Computed values

[WC] trigonal TaWMoP3 (P3m1, No. 156): density of states N(E) averaged over approximately E_F ± 0.4 eV = 0.413 states/eV per atom
[optB86b-vdW] TaSi2, (0001) film, about 9 Å thick, with Sn for the outermost Si: density of states N(E) averaged over approximately E_F ± 0.2 eV = 0.671 states/eV per atom
[SCAN] hexagonal Ti6GaBSb (P-6, No. 174), H_i×, vs. pure elements, 27 atoms/cell (remark: doubtful: it includes the strain energy of another functional's geometry): E_f = -0.8 eV
[r²SCAN+rVV10] orthorhombic NbWMoReS8 (Pmm2, No. 25): volume = 18 Å³/atom
[PBEsol] trigonal AgCuCl2 (P3m1, No. 156), (11-20) surface, 7.9-Å-thick slab: E_vac − E_CBM = 4.2 eV
[r²SCAN+D3(BJ)] GaAl2As3 (I-4m2), (100) surface, 4.0 Å film: IP = 5.8 eV
[LDA] rhombohedral ordered In0.8Ga0.2Sb (R3m, No. 160): E_form = -0.1 eV/atom
[PBE] orthorhombic Ag5CuSn2 (Pmm2, No. 25), O_i×, supercell size: 32 atoms: density of states N(E) averaged over approximately E_F ± 0.4 eV = 0.267 states/eV per atom
[r²SCAN+rVV10] CdPbSSe (I-4m2) (remark: doubtful: it includes the strain energy of another functional's geometry): ΔH_mix relative to Pb2SSe (P4/mmm) and Cd2SSe (P4/mmm) = 29.73 meV atom⁻¹
[PBEsol] L10 NiFe (P4/mmm): net magnetic moment μ = 1.6 Bohr magnetons per atom [experimental value: Fe0.5Ni0.5 (alloy, Fm-3m): saturation moment per atom = 1.69 μB (experimental value quoted from Swartzendruber et al.)]
[PBE] Nb3V (Pmma), (100) surface, 4.8 Å film (remark: doubtful: it includes the strain energy of another functional's geometry): surface energy per unit area = 2.2 J/m2
[PBE] monoclinic Nb6C5: volume = 12 Å³/atom [experimental value: volume = 12.00 Å³/atom (diffraction)]
[r2SCAN] trigonal ordered In0.5Ga0.5As (P3m1, No. 156), (11-20) surface, 6.3-Å-thick slab: IP = 5.5 eV
[LDA] tetragonal Sc2MnSe4 (I4_1/amd, No. 141), Zn_Mn, 1-in-4 replacement (remark: doubtful: it includes the strain energy of another functional's geometry): substitutional energy = -0.9 eV
[revPBE+D3(BJ)] monoclinic SiGeCO6 (P2, No. 3): m_e* = 0.69 mₑ
[revTPSS] C (R-3m), sheet, 1 layer: workfunction = 4.2 eV [experimental value: C (graphene monolayer, P63/mmc): work function = 4.4 eV (monolayer, UPS)]
[PBEsol] trigonal Rb2Hg7 (P-3m1, No. 164): lattice parameter a = 6.829 Å, c lattice constant = 6.487 Å, mass density = 9.983 g/cm3, average nearest-neighbour interatomic distance = 3.144 Å, average distance from Rb to its 18 nearest neighbors = 3.858 Å [experimental value: a = 6.843, c = 6.577 Å (Rietveld refinement of powder diffraction data)]
[LDA] tetragonal ordered In0.5Al0.5P (P-4m2, No. 115), (100) surface, 14.0-Å-thick slab: E_vac − E_CBM = 4.5 eV
[PBE+D3(BJ)] rhombohedral GaAlO3 (R3m, No. 160): volume = 10 Å³/atom
[r2SCAN] Mn3Co2IrGe6 (Cmmm) (remark: doubtful: it includes the strain energy of another functional's geometry): ΔH_mix relative to MnCoGe2 (P6/mmm) and MnIrGe2 (P6/mmm) = -22.98 meV atom⁻¹
[TPSS] trigonal ordered In0.5Al0.5N (P3m1, No. 156), v_Al×, supercell size: 36 atoms: calculated widest band gap in the vicinity of the Fermi level = 0.527 eV, calculated HOMO-LUMO gap = 0.000 eV [experimental value: In0.5Al0.5N (alloy, wurtzite, P63mc): optical gap = 2.56 eV (film, sputtered on sapphire, degenerate n-type 10^20-10^21 cm-3, Burstein-Moss shifted)]
[HSE06@PBE] trigonal ordered Cd0.25Zn0.75S (P3m1, No. 156), (11-20) surface, 9.8-Å-thick slab: calculated minimum direct band gap = 3.191 eV [experimental value: Cd0.25Zn0.75S (alloy, P63mc): band gap = 3.2 eV (film, optical absorption)]
[PBE+U] rutile TiO2 (P42/mnm): calculated energy band gap = 2.4 eV [experimental value: band gap = 3.0 eV (rutile, direct)]
[r2SCAN] orthorhombic WVC2 (Pmm2, No. 25), Cr_V, 25% Cr-doped (remark: doubtful): density of states N(E) averaged over approximately E_F ± 0.4 eV = 0.503 states/eV per atom